Computed values

[r2SCAN] V3Te4 (space group C2/m): density of states within about 0.2 eV of the Fermi level = 0.503 states/eV per atom, spin polarisation near the Fermi level = 20.72 %, largest spin moment on one atom = 2.212 μB
[WC] Fe6PtGe (space group P4/mmm), uniaxial strain ε = -2.4% along [001]: density of states within about 0.2 eV of the Fermi level = 0.771 states/eV per atom, spin polarisation near the Fermi level = -21.78 %, largest spin moment on one atom = 2.590 μB
[WC] TiW (space group Cmmm): density of states within about 0.2 eV of the Fermi level = 1.355 states/eV per atom, mean Fermi velocity = 4.161 10⁵ m/s
[PBEsol+SOC] Sr (space group Im-3m): density of states within about 0.2 eV of the Fermi level = 1.141 states/eV per atom
[PBE] Mo2Re2ZnAl (space group Cm), +3.6% biaxial strain in the (100) plane: density of states within about 0.2 eV of the Fermi level = 0.626 states/eV per atom, energy relative to the unstrained cell = 35.45 meV/atom, mean in-plane stress, positive in tension = 10.13 GPa
[PBE] Fe5Pt (space group P-3m1): density of states within about 0.2 eV of the Fermi level = 1.000 states/eV per atom, spin polarisation near the Fermi level = -59.43 %, largest spin moment on one atom = 2.793 μB
[LDA] SnSi5 (space group P3m1), with the lattice vectors of GeSi5: density of states within about 0.2 eV of the Fermi level = 0.081 states/eV per atom
[LDA] FeSi (space group Fm-3m) (remark: not the ground state): density of states within about 0.2 eV of the Fermi level = 0.779 states/eV per atom, mean Fermi velocity = 2.129 10⁵ m/s, largest spin moment on one atom = 0.000 μB
[r2SCAN] TiMoN2 (space group P-6m2), (0001) biaxial strain, ε_∥ = -1.5%, ε_⊥ = 0: density of states within about 0.2 eV of the Fermi level = 0.471 states/eV per atom, energy relative to the unstrained cell = 9.716 meV/atom, mean in-plane stress, positive in tension = -10.73 GPa
[PBE] Sc2V2IrCu (space group P4/mmm): density of states within about 0.2 eV of the Fermi level = 0.821 states/eV per atom
[LDA] Ag3Cu3Sb2 (space group Pmm2): density of states within about 0.2 eV of the Fermi level = 0.274 states/eV per atom
[PBEsol] InCo3BiS2 (space group R-3m), (0001) biaxial strain, ε_∥ = +3%, ε_⊥ = 0: density of states within about 0.2 eV of the Fermi level = 0.509 states/eV per atom, spin polarisation near the Fermi level = 29.05 %, largest spin moment on one atom = 0.314 μB, energy relative to the unstrained cell = 20.18 meV/atom, mean in-plane stress, positive in tension = 6.541 GPa
[LAK] TiNbC2 (space group R-3m), +5.4% shear strain between [1-100] and [11-20]: density of states within about 0.2 eV of the Fermi level = 0.297 states/eV per atom, mean Fermi velocity = 6.600 10⁵ m/s
[PBE+D3(BJ)] TaWSSe3 (space group P3m1), uniaxial strain ε = -1.5% along [11-20]: density of states within about 0.2 eV of the Fermi level = 0.439 states/eV per atom, energy relative to the unstrained cell = 2.568 meV/atom, uniaxial stress, positive in tension = -2.717 GPa
[rev-vdW-DF2] CuSn3O4 (space group P4mm), +2% biaxial strain parallel to (001): density of states within about 0.2 eV of the Fermi level = 0.243 states/eV per atom, energy relative to the unstrained cell = 7.437 meV/atom, mean in-plane stress, positive in tension = 3.524 GPa
[PBEsol] Co (space group Fm-3m), at 5 GPa: density of states within about 0.2 eV of the Fermi level = 1.120 states/eV per atom, mean Fermi velocity = 3.800 10⁵ m/s, spin polarisation near the Fermi level = -72.55 %, largest spin moment on one atom = 1.660 μB, Drude plasma energy (mean over directions) = 7.560 eV, resistivity times mean free path, ρλ (mean over directions) = 4.427 10⁻¹⁶ Ω m² [expt.: Co (P63/mmc): product of resistivity and mean free path = 12.2 10⁻¹⁶ Ω m² (film, by Fuchs' model, Fuchs-Sondheimer fit of resistivity against thickness); Co (P63/mmc) at ambient pressure: plasma energy = 3.97 eV (Drude fit by eye to infrared optical constants); Co (cubic close-packed (fcc), nanocrystalline, Fm-3m): ordered moment = 1.8 μB (film, 21.6 nm, for Co, 300 K, SQUID magnetometry)]
[PBE] SiSn (space group P63/mmc): density of states within about 0.2 eV of the Fermi level = 0.526 states/eV per atom, mean Fermi velocity = 9.442 10⁵ m/s, energy relative to the P-3m1 structure = 147.2 meV/atom
[revPBE] Bi3AlN4 (space group P-43m): density of states within about 0.2 eV of the Fermi level = 0.366 states/eV per atom
[PBE] Ag2LiScI6 (space group Fm-3m), external pressure of 6 GPa (remark: doubtful): density of states within about 0.2 eV of the Fermi level = 0.169 states/eV per atom
[WC] Mg7Mn (space group Fm-3m), on the lattice of Mg7Ti: density of states within about 0.2 eV of the Fermi level = 0.690 states/eV per atom, spin polarisation near the Fermi level = -37.66 %, largest spin moment on one atom = 3.880 μB
[LDA] AuAlTe2 (space group R-3m): density of states within about 0.2 eV of the Fermi level = 0.466 states/eV per atom, mean Fermi velocity = 7.205 10⁵ m/s
[PBEsol] γ-TiAl (space group P4/mmm), -1.2% biaxial strain in the (100) plane: density of states within about 0.2 eV of the Fermi level = 0.886 states/eV per atom, mean Fermi velocity = 3.768 10⁵ m/s, energy relative to the unstrained cell = 3.872 meV/atom, mean in-plane stress, positive in tension = -2.808 GPa
[PBE] TaSe2, sheet: density of states within about 0.2 eV of the Fermi level = 0.793 states/eV per atom
[LDA] Ge2SbGaTe5 (space group P3m1), +3% biaxial strain parallel to (0001) (remark: doubtful): density of states within about 0.2 eV of the Fermi level = 0.185 states/eV per atom